Calculated properties

According to r2SCAN, TaNbO5 (010) (space group No. 8) (d_slab = 7.7 Å) has a calculated band gap Eg of 2.85 eV.

At the PBE level, CoNi4Al5 (space group No. 83) shows a calculated band gap Eg of 0.00 eV.

According to PBE0@PBE, HfGe2N4 (space group No. 160) has a calculated band gap Eg of 2.83 eV.

At the r²SCAN+D3(BJ) level, Janus SnSSe (space group No. 156) shows a calculated band gap Eg of 1.04 eV. In experiments on SnSSe (alloy, P-3m1), the band gap is 1.59 eV (nanostructure, diffuse reflectance).

According to HSE06@PBE, 3C-silicon carbide (110) (space group No. 216) (H-capped slab of thickness 13.9 Å) has a calculated band gap Eg of 2.62 eV. Experimentally, bulk SiC (β, sphalerite, F-43m) has a band gap of 2.3 eV (298 K).

At the LDA level, AlBNP (space group No. 8) shows a calculated band gap Eg of 0.00 eV.

At the LDA level, ordered ZnSe0.5Te0.5 (11-20) (space group No. 160) (d_slab = 6.3 Å) shows a calculated band gap Eg of 1.58 eV. Experiment gives bulk ZnSe0.5Te0.5 (alloy, F-43m) a band gap of 2.12 eV.

According to PBE, CdMgSSe (11-20) (space group No. 160) (d_slab = 6.3 Å) has a calculated band gap Eg of 2.18 eV.

According to HSE06, a nanosheet of α-magnesium dichloride (2-layer) has a calculated band gap Eg of 7.41 eV. Experiment gives bulk MgCl2 (R-3m) a band gap of 9.2 eV.

At the PBEsol level, BeIBr (space group No. 46) shows a calculated band gap Eg of 4.38 eV.

At the PBEsol level, Sc3AlInN5 (space group No. 63) shows a calculated band gap Eg of 0.43 eV.

At the rev-vdW-DF2 level, ZnTi4As4Se (001) (space group No. 139) (d_slab = 7.6 Å) shows a calculated band gap Eg of 0.00 eV.